Within HSE06+D3(BJ), monoclinic C21H12OSe2 (#13) (remark: doubtful: the cells may differ in a second way, such as a distortion that only some of them made, so their differences needn't come from the stated change) is found to have an atomic volume of 10.8 Å^3/atom.
Within r2SCAN+D3(BJ), Ta5Te2 (I4/mmm) is found to have an atomic volume of 21.0 Å^3/atom.
B2 VRu (+1.2% uniaxial strain along [111]) was studied in SCAN, where its atomic volume equals 13.2 Å^3/atom. In the lab, unstrained VRu (Pm-3m) shows a volume of 13.37 Å³/atom (diffraction).
Within r2SCAN meta-GGA, orthorhombic Ta3Ru4Cu (#47) (-2% uniaxial strain along [001]) is found to have an atomic volume of 15.0 Å^3/atom.